First-principles data

## orthorhombic Li2Se2V (Fmm2), +1% equibiaxial strain in (001)
DFT (PBEsol) results
distance from vanadium to the furthest atom in its first coordination sphere: 2.509 angstrom
lattice strain Δd/d_0 of the (001) planes: -0.835 %

## HgZnSe2 (P3m1)
Stillinger-Weber (force field) results
Voigt–Reuss–Hill shear modulus: 23.04 GPa
aggregate Young's modulus Y (VRH): 61.19 GPa
c11: 99.98 GPa
c12: 47.06 GPa
c13: 38.73 GPa
c33: 87.16 GPa

## tetragonal BiPb (P4/mmm), -1% equibiaxial strain in (110)
DFT (PBE) results
volume per atom: 32.2 Å³/atom

## B2 CoFe, uniaxial [001] strain of +0.8%
DFT (PBE) results
net magnetization: 2.27 μB/atom
expt.: unstrained CoFe (Pm-3m): saturation moment per atom = 2.4 μB (nearly complete atomic order)

## monoclinic Ga2Ni3Sb2 (C2/m), uniaxial [100] strain of -1.5%
PET-OMat-S (machine-learned potential) results
strain energy: 1.180 meV/atom
uniaxial normal stress (compression negative): -1.464 GPa

## monoclinic HgS2Zn (Cm)
DFT (LDA) results
electron effective mass: 0.08 m₀

## trigonal Al2O6ScY (P-3m1)
DFT (r2SCAN) results
harmonic mean of the directional hole effective masses: 1.193 m₀

## trigonal BrSbSn (P3m1)
rVV10 results
remark: doubtful: it relaxed to a cell whose proportions differ from the given one's by over 8%
electronic density of states near the Fermi level (within about 0.2 eV): 0.400 states/eV per atom
mean Fermi velocity ⟨v_F⟩: 3.790 10⁵ m/s
c11: 39.31 GPa
c12: 31.16 GPa
c13: 24.24 GPa
c33: 38.47 GPa

## hexagonal CaGa2 (P63/mmc), P = 1 GPa
DFT (PBEsol) results
volume per atom: 20.0 Å³/atom

## monoclinic silver chromite (C2/m), -2% equibiaxial strain in (100)
MACE-MPA-0 (machine-learned potential) results
remark: doubtful
strain energy: 8.516 meV/atom
mean in-plane stress σ_∥ (positive = tensile): -5.277 GPa

## cubic manganese (Fm-3m), P = 6 GPa
WC results
electronic density of states near the Fermi level (within about 0.2 eV): 1.392 states/eV per atom
mean Fermi velocity ⟨v_F⟩: 4.255 10⁵ m/s

## CdCl4Mn, atomically thin sheet, +2% in-plane uniaxial strain perpendicular to the shortest lattice vector, other dimensions fixed
DFT (PBE) results
net magnetization: 0.83 μB/atom

## T1-phase sodium niobate (Cmcm)
DFT (PBE) results
volume per atom: 12.2 Å³/atom
expt.: NaNbO3 (Pbcm): volume = 11.88 Å³/atom (diffraction)

## C15 W2Zr, -1.2% equibiaxial strain in (001)
EAM (force field) results
volume per atom: 18.3 Å³/atom
expt.: unstrained W2Zr (Fd-3m): volume = 18.36 Å³/atom (diffraction)

## orthorhombic BaMgO6Ti2 (Pmm2)
DFT (PBE) results
formation enthalpy: -2.94 eV/atom

## cubic Rb3Sr (Pm-3m)
PBEsol+SOC results
electronic density of states near the Fermi level (within about 0.2 eV): 1.102 states/eV per atom
mean Fermi velocity ⟨v_F⟩: 4.665 10⁵ m/s